Within GGA-PBEsol, zinc-blende GaSb is found to have an incompressibility of 51 GPa. As measured, GaSb (F-43m) has a bulk modulus of 57 GPa. Al3PAsSb (space group P3m1) was studied in PET-OMAD-S (machine-learned potential), where its incompressibility equals 63 GPa. Sn3Ge2Si (space group P3m1) was studied in DFT-LDA, where its incompressibility equals 58 GPa. diamond-cubic Ge (space group Fd-3m) (at 8 GPa) was studied in GFN1-xTB (tight binding), where its incompressibility equals 109 GPa. Experiment gives Ge (diamond structure, Fd-3m) at ambient pressure a bulk modulus of 74.9 GPa (295 K). Within Stillinger-Weber (force field), Cd5HgSTe5 (space group Cm) is found to have an incompressibility of 45 GPa. ZrTaVSi6 (space group P2) was studied in PET-OMAD-S (machine-learned potential), where its incompressibility equals 156 GPa. Within SevenNet-l3i5+D3(BJ) (machine-learned potential), arsenolite (As2O3) (space group Fd-3m) is found to have an incompressibility of 11 GPa. As measured, it has a bulk modulus of 10.78 GPa (high-pressure XRD). ordered Sr0.5Ca0.5ZrO3 (space group Cmmm) was studied in rigid-ion Morse (force field), where its incompressibility equals 170 GPa.